DFT results

[DFT-LDA] rhombohedral AsB6N5 (space group R32): harmonic mean of the directional hole effective masses = 0.410 m0
[rev-vdW-DF2] monoclinic AlB2Ga3N6 (space group Cm) (remark: doubtful): harmonic mean of the directional hole effective masses = 0.767 m0
[DFT-LDA] monoclinic Ga4SSe3 (space group Cm): harmonic mean of the directional hole effective masses = 0.241 m0
[DFT (PBE)] LaLuAl2O6 (space group I-42m): harmonic mean of the directional hole effective masses = 1.104 m0
[r2SCAN meta-GGA] tetragonal InN4Sc2Y (space group I-4m2): harmonic mean of the directional hole effective masses = 0.428 m0
[PBE+D3(BJ)] rhombohedral S3SnZn (space group R-3): harmonic mean of the directional hole effective masses = 0.956 m0
[SCAN] monoclinic CdMgO8Si2Zn2 (space group C2), -1.5% isotropic strain within the (010) plane (remark: doubtful): harmonic mean of the directional hole effective masses = 3.559 m0
[r2SCAN+D4] moissanite-6H (CSi): harmonic mean of the directional hole effective masses = 0.600 m0 [lab value: hole mass 1 m_e (6H, single overall value)]
[PBE+D3] rhombohedral Al2AsP (space group R3m), using the Ga2PAs cell parameters: harmonic mean of the directional hole effective masses = 0.281 m0
[DFT (PBE)] cubic HfMg4N4 (space group P-43m): harmonic mean of the directional hole effective masses = 1.241 m0
[DFT (PBEsol)] O3-CoNaO2: harmonic mean of the directional hole effective masses = 4.371 m0
[DFT (PBEsol)] PtSe2, 2D slab, in-plane uniaxial ε = +0.5%, ⊥ shortest lattice translation (remark: doubtful): harmonic mean of the directional hole effective masses = 3.402 m0
[DFT (PBEsol)] cubic HfO6Pb2Zr (space group Fm-3m), using the Pb2ZrTiO6 cell parameters: harmonic mean of the directional hole effective masses = 0.417 m0
[GFN1-xTB (tight binding)] rhombohedral C5HfSi4 (space group R3m) (remark: doubtful): harmonic mean of the directional hole effective masses = 2.974 m0
[DFT (PBE)] cubic Mg4O8SiSn (space group F-43m), +1.5% isotropic strain within the (001) plane (remark: doubtful): harmonic mean of the directional hole effective masses = 3.292 m0
[GFN1-xTB (tight binding)] hexagonal B2NP (space group P-6m2), at a pressure of 3 GPa (remark: doubtful: it relaxed to a cell whose proportions differ from the given one's by over 8%): harmonic mean of the directional hole effective masses = 0.205 m0
[GFN1-xTB (tight binding)] hexagonal S2W (space group P63/mmc), uniaxial strain ∥ [11-20]: +1.2%: harmonic mean of the directional hole effective masses = 0.624 m0, E_strained − E_unstrained = 1.437 meV atom⁻¹, uniaxial stress (+ tensile, − compressive) = 2.213 GPa [lab value: S2W (single-layer 2H, P63/mmc): hole mass 0.45 m_e (monolayer, doped, 85 K, ARPES)]
[DFT (PBE)] orthorhombic Cd2SSe (space group Pmn21), +1% isotropic strain within the (001) plane (remark: doubtful): harmonic mean of the directional hole effective masses = 0.217 m0
[rSCAN] CrMoO6, 2D slab, biaxially strained in plane by -0.5%: harmonic mean of the directional hole effective masses = 1.135 m0
[DFT (PBEsol)] InGa2P2As (space group P3m1), at 6 GPa: harmonic mean of the directional hole effective masses = 0.174 m0
[vdW-DF] cubic Na2NbO6V (space group Fm-3m) (remark: doubtful): harmonic mean of the directional hole effective masses = 1.594 m0
[DFT (PBE)] hematite (Fe2O3), +4.5% biaxial strain in (0001), no Poisson relaxation (remark: doubtful: the run may have ended in a false, metastable or unconverged electronic or spin state): harmonic mean of the directional hole effective masses = 1.370 m0, maximum spin magnetic moment on a single atom = 3.725 μB [lab value: unstrained Fe2O3 (α, corundum, R-3c): ordered moment 5 μB (for Fe)]
[GFN1-xTB (tight binding)] orthorhombic Mo3S8W (space group Imm2) (remark: doubtful: it relaxed to a cell whose proportions differ from the given one's by over 8%): harmonic mean of the directional hole effective masses = 0.943 m0
[rev-vdW-DF2] tetragonal LaNaO6Sn2 (space group I-42m) (remark: doubtful): harmonic mean of the directional hole effective masses = 1.563 m0